Calculated properties

1. CuMgMn3O8 in C2/m: r2SCAN+U mean atomic volume 11 Å³ per atom
2. sodium yttrium orthosilicate (NaYSiO4) in Pnma: r²SCAN mean atomic volume 13 Å³ per atom [measured: NaYSiO4 (Pna21): volume = 13.04 Å³/atom (diffraction)]
3. LuPdZn in P-62m: r²SCAN mean atomic volume 19 Å³ per atom
4. RuPtP in Pnma: r²SCAN mean atomic volume 15 Å³ per atom
5. SrMnPF in P4/nmm: r²SCAN mean atomic volume 18 Å³ per atom
6. Y6SnSb2 in P-62m: r2SCAN+rVV10 mean atomic volume 28 Å³ per atom
7. RbH2PO3S in Cm: r²SCAN mean atomic volume 15 Å³ per atom
8. KMgNpCl6 in P-31c: r2SCAN+U mean atomic volume 31 Å³ per atom
9. Y2FeIrGa4 in Amm2: r²SCAN mean atomic volume 18 Å³ per atom
10. HfTiCu in P4/nmm: r²SCAN mean atomic volume 17 Å³ per atom
11. ZrCu2As2 in P-3m1: r²SCAN mean atomic volume 17 Å³ per atom
12. Ti2VIr2CuAl2 in P-4m2: r²SCAN mean atomic volume 14 Å³ per atom
13. HfCoCuGa in F-43m: r²SCAN mean atomic volume 14 Å³ per atom
14. Y4Ti3O12 in P-1: r²SCAN mean atomic volume 13 Å³ per atom
15. KAgAlF6 in C2: r²SCAN mean atomic volume 16 Å³ per atom
16. Na3Ag2HP4O14 in P-1: r²SCAN mean atomic volume 13 Å³ per atom
17. InWO4F in C2/m: r²SCAN mean atomic volume 17 Å³ per atom
18. Cu2MoBr6 in C2/m: r2SCAN+U+rVV10 mean atomic volume 26 Å³ per atom
19. La3AsS6 in Cmc21: r2SCAN+rVV10 mean atomic volume 27 Å³ per atom
20. Na2AgCuF8 in P-1: r²SCAN mean atomic volume 14 Å³ per atom
21. RaCrS3 in P63/mmc: r²SCAN mean atomic volume 23 Å³ per atom
22. Ag7SeS2F2 in Imm2: r²SCAN mean atomic volume 20 Å³ per atom
23. CsCmO3 in Pm-3m: r²SCAN mean atomic volume 17 Å³ per atom
24. quadruple perovskite CaCu3Mn4O12 in Im-3: r2SCAN+U mean atomic volume 9 Å³ per atom [measured: volume = 9.49 Å³/atom (diffraction)]
25. tetragonal barium bismuth titanate: r²SCAN mean atomic volume 13 Å³ per atom
26. NiCo2MnTe6 in R3: r²SCAN mean atomic volume 22 Å³ per atom
27. CaYRhGe2 in C2/m: r²SCAN mean atomic volume 21 Å³ per atom
28. AgCuCl6 in P-1: r2SCAN+rVV10 mean atomic volume 26 Å³ per atom
29. CaPd2Bi3 in Pmc21: r2SCAN+rVV10 mean atomic volume 24 Å³ per atom
30. KAcPo2 in R-3m: r2SCAN+rVV10 mean atomic volume 43 Å³ per atom
31. W2As3 in P21/m: r²SCAN mean atomic volume 18 Å³ per atom
32. TlBi2UO8 in Cmmm: r²SCAN mean atomic volume 15 Å³ per atom